Calculated properties

We ran r²SCAN on IrAlO₃ (#7) and found that its V/N is 9.9 A^3/atom.

We ran r²SCAN on AlMn₂Cr₂ (#166) and found that its V/N is 14.1 A^3/atom.

When Cs3Au3Bi2 (R-3m) is calculated with r²SCAN, the V/N is 38.7 A^3/atom.

When Al₂FeZnTe₆ (#3) is calculated with r²SCAN+rVV10, the V/N is 28.9 A^3/atom.

We ran r²SCAN+rVV10 on BiPb₂NaTeSe₃ (#47) and found that its V/N is 28.6 A^3/atom.

When BeNi₃Si₄ (#166) is calculated with r²SCAN, the V/N is 11.8 A^3/atom.

We ran r²SCAN on Al₂MgO₄ (#63) and found that its V/N is 8.5 A^3/atom. In the lab, Al2MgO4 (Fd-3m) shows a volume of 9.87 Å³/atom (diffraction).

When Al₂Co₂YLi (#44) is calculated with r²SCAN, the V/N is 16.0 A^3/atom.

We ran r²SCAN on Hf₂SiO₆ (#149) and found that its V/N is 10.8 A^3/atom.

We ran r²SCAN+rVV10 on MgSiTeO₅ (#15) and found that its V/N is 12.9 A^3/atom.

We ran r²SCAN on Cr₅C₂Se (#166) and found that its V/N is 12.5 A^3/atom.

We ran r²SCAN+rVV10 on Pt2IrTe6 (P-3m1) (no spin) and found that its V/N is 24.6 A^3/atom.

When ordered Ti₃Cr₃Ge₁.₅Si₀.₅Sb (#174) is calculated with r²SCAN, the V/N is 15.9 A^3/atom.

When RhCoSr (#129) is calculated with r²SCAN, the V/N is 22.2 A^3/atom.

We ran r²SCAN on ZrSc₂O₅ (#2) (treated as non-magnetic) and found that its V/N is 11.8 A^3/atom.

We ran r²SCAN+U on NiAgF₃ (#62) and found that its V/N is 12.2 A^3/atom.